First-principles data

* CsCl-type CsAu: HSE06 calculated bandgap energy 1.27 eV [observed: optical gap = 2.6 eV (CsCl type, 298 K)]
* SnSSe [P3̄m1, trigonal]: r2SCAN+D3(BJ) calculated bandgap energy 0.92 eV [observed: SnSSe (alloy, P-3m1): band gap = 1.59 eV (nanostructure, diffuse reflectance)]
* SrAl₂SnO₆ [P4/mmm, tetragonal], P = 8 GPa: r2SCAN calculated bandgap energy 0.00 eV
* Hf₂ZrGeO₈ [C2/m, monoclinic]: r2SCAN calculated bandgap energy 2.44 eV
* TaNbC₂ [Pmm2, orthorhombic], lattice fixed to that of TaNbN₂: r2SCAN+rVV10 calculated bandgap energy 0.00 eV
* LiInSeTe [I2₁2₁2₁, orthorhombic], under biaxial strain of -0.75% in the (001) plane: HSE06@PBE calculated bandgap energy 2.06 eV
* SnGeO₄ [Cmmm, orthorhombic]: HSE06 calculated bandgap energy 2.36 eV
* epsilon-InSe [P-6m2]: PBE+D3(BJ) calculated bandgap energy 0.32 eV [observed: band gap = 1.31 eV (4 K, near-band-edge photoluminescence peak)]
* I₂O₅ [P2₁/c, monoclinic], under biaxial strain of +3% in the (010) plane: HSE06@PBE calculated bandgap energy 4.08 eV
* alpha-WO₃ [P4/nmm, tetragonal], +1.5% (001) biaxial strain, out-of-plane dimension fixed: HSE06@PBE calculated bandgap energy 2.15 eV [observed: unstrained WO3 (P21/c): band gap = 2.7 eV]
* ScBiFe₂O₆ [R3, rhombohedral]: RPBE calculated bandgap energy 1.01 eV
* TlI-type TlCl: HSE03 calculated bandgap energy 3.22 eV [observed: TlCl (CsCl structure, Pm-3m): band gap = 3.25 eV (4.2 K, indirect, X6+ to R6-)]
* ScPb₂BiO₆ [Pmm2, orthorhombic]: PBEsol calculated bandgap energy 0.00 eV
* Ge3S5Se [P3m1]: HSE06 calculated bandgap energy 0.34 eV
* TiZrN₂ [P6̄m2, hexagonal]: WC calculated bandgap energy 0.00 eV
* Bi2OSCl2 [P-4m2], on the lattice of Bi2OSBr2: r2SCAN+D4 calculated bandgap energy 1.57 eV
* In3GaS6 [R3], +1.5% biaxial strain in the (0001) plane: LDA calculated bandgap energy 0.00 eV
* MgZn3Te4 [Amm2], -0.75% biaxial strain in the (001) plane: HSE06 calculated bandgap energy 2.16 eV [observed: unstrained MgZn3Te4 (alloy, F-43m): band gap = 2.4 eV (UV-vis-NIR transmittance)]
* B3 MgTe: HSE06 calculated bandgap energy 3.26 eV [observed: band gap = 3.6 eV]
* alpha-NaFeO2-type SrHfN₂: GLLB-SC calculated bandgap energy 1.72 eV
* cubic GeTe [Fm-3m]: revPBE calculated bandgap energy 0.43 eV [observed: GeTe (R3m): optical gap = 0.5 eV]
* NbSeSBr₂, atomically thin sheet: PBEsol calculated bandgap energy 1.43 eV
* TiMoCo₂Si₂ [Pmc2₁, orthorhombic], P = 8 GPa: PBEsol calculated bandgap energy 0.00 eV
* MoWO₆ [P4mm, tetragonal], under biaxial strain of +1.2% in the (110) plane: HSE06@PBE (remark: doubtful: the cells may differ in a second way, such as a distortion that only some of them made, so their differences needn't come from the stated change) calculated bandgap energy 1.41 eV
* FeSi-type RuSi, -1.5% uniaxial strain parallel to [111]: HSE06@PBE (remark: doubtful: the step to a band edge, which was taken from another method's bands, may not hold here) calculated bandgap energy 0.29 eV [observed: unstrained RuSi (P213): band gap = 0.31 eV (activated resistivity)]
* CdZn₃O₄ [Pm, monoclinic], +3% (001) biaxial strain, out-of-plane dimension fixed: r2SCAN calculated bandgap energy 0.65 eV [observed: CdZn3O4 (alloy, P63mc): band gap = 2.46 eV (film, near-band-edge luminescence)]
* GaAl3N4 [P-43m]: HSE06@PBE calculated bandgap energy 4.63 eV [observed: Al0.75Ga0.25N (alloy, wurtzite, P63mc): band gap = 5.25 eV (film, 300 K, deep-UV photoluminescence)]
* Bi₂SbTe₃ [P3m1, trigonal], under biaxial strain of -1% in the (0001) plane: RPBE+D3 (remark: doubtful: the k-points may have missed a band edge, or a crossing of bands) calculated bandgap energy 0.20 eV
* SiGe [Pmna], -1% biaxial strain in the (001) plane: HSE06 calculated bandgap energy 0.92 eV [observed: Si0.5Ge0.5 (alloy, amorphous): optical gap = 1.43 eV (film, hydrogenated a-Si,Ge:H, about 50 at.% Ge, magnetron sputtered, Tauc plot)]
* argutite (GeO₂): HSE06+D3(BJ) calculated bandgap energy 3.06 eV [observed: band gap = 4.68 eV (rutile, 10 K, optical absorption)]
* wurtzite AlN [P6₃mc, hexagonal]: HSEsol calculated bandgap energy 5.51 eV [observed: band gap = 6.2 eV (2H, direct)]
* WTiV₂Si₄ [Pmm2, orthorhombic], under biaxial strain of -2.25% in the (100) plane: RPBE calculated bandgap energy 0.00 eV